Benchmark for C4H3N5O3 (P21/c)

Volume
- measured: 11.13 Å³/atom (293 K, diffraction)
- calculated, r²SCAN+rVV10: 10.25 Å³/atom